DFT results

Within GGA-PBEsol, the (110) surface of MnFe2Ge in F-43m (6.0 Å film) is found to have a net moment of 1.74 μB per atom. Within TM, a (110)-oriented surface of Co1 Ni4 in I4/m, #87 (3.9 Å thick film) is found to have a net moment of 1.00 μB per atom. Within HSEsol, a (001)-oriented surface of Al1 Ni5 in Pmmn, #59 (9.9 Å thick film) is found to have a net moment of 0.52 μB per atom. FeNiSe4 in C2/m was studied in r²SCAN, where its net moment equals 0.26 μB per atom. Within GGA-PBEsol, a (001)-oriented surface of F1 O1 V1 in P41212, #92 (4.6 Å thick film) is found to have a net moment of 0.67 μB per atom. Within HSEsol, Bi1 Pu1 in Fm-3m, #225 (remark: not the ground state) is found to have a net moment of 2.58 μB per atom. Co2Pd6Ni in Fmmm was studied in HSE (remark: doubtful: the cells may be in different spin or electronic states, so their differences needn't come from the stated change), where its net moment equals 0.80 μB per atom. A (110)-oriented surface of Co7 Rh3 in Amm2, #38 (7.8 Å thick film) was studied in GAM, where its net moment equals 1.61 μB per atom. The (10-10) surface of Ti3Co2Cu in P-3m1 (10.9 Å film) was studied in r²SCAN (remark: doubtful), where its net moment equals 0.15 μB per atom. Ti2Ta3NbMn6 in I4mm was studied in GGA-PBEsol (remark: doubtful), where its net moment equals 0.05 μB per atom. Within HSE, a (001)-oriented surface of Cr1 Pd4 in I4/m, #87 (7.7 Å thick film) (remark: not the ground state) is found to have a net moment of 0.73 μB per atom. Within r²SCAN, O3 Sr1 V1 in P21/m, #11 is found to have a net moment of 0.20 μB per atom. A (010)-oriented surface of Mn1 Pt6 Zn5 in Cmmm, #65 (18.1 Å thick film) was studied in GGA-PBEsol (remark: not the ground state), where its net moment equals 0.36 μB per atom. Within GGA-PBEsol, a (100)-oriented surface of Co2 Cu5 in Immm, #71 (6.1 Å thick film) is found to have a net moment of 0.46 μB per atom. A (101)-oriented surface of Al3 Co2 in I4/mmm, #139 (8.6 Å thick film) was studied in r²SCAN, where its net moment equals 0.36 μB per atom. A (100)-oriented surface of Cu1 Ga3 Gd1 in I4mm, #107 (4.1 Å thick film) was studied in r²SCAN, where its net moment equals 1.43 μB per atom. Within GGA-PBEsol, a (100)-oriented surface of F8 Ni1 Pd2 in C2/m, #12 (8.9 Å thick film) (remark: not the ground state; doubtful) is found to have a net moment of 0.11 μB per atom. Within HSE, the (001) surface of FePt3Ga in C2/c (6.6 Å film) is found to have a net moment of 0.80 μB per atom. Mn2SiGe in P21 was studied in N12, where its net moment equals 0.48 μB per atom. Measurements on MnSi0.5Ge0.5 (alloy, B20 cubic chiral, P213) find a saturation moment per atom of 0.5 μB (high-field magnetization). Within GGA-PBEsol, the (311) surface of Mn3Pt in Pm-3m (6.5 Å film) (remark: doubtful) is found to have a net moment of 1.44 μB per atom. Within WC, a (101)-oriented surface of Cr1 Ir1 in P4/mmm, #123 (10.7 Å thick film) (remark: doubtful) is found to have a net moment of 0.15 μB per atom. Within TM, Ba1 Mn1 Se6 Sr1 Ti1 in P3m1, #156 is found to have a net moment of 0.28 μB per atom. Cs1 Fe2 Se3 in Cmcm, #63 was studied in GGA-PBEsol, where its net moment equals 0.13 μB per atom. Within HSE, a (110)-oriented surface of Ge3 Ni2 O8 in C2/m, #12 (9.8 Å thick film) is found to have a net moment of 0.31 μB per atom.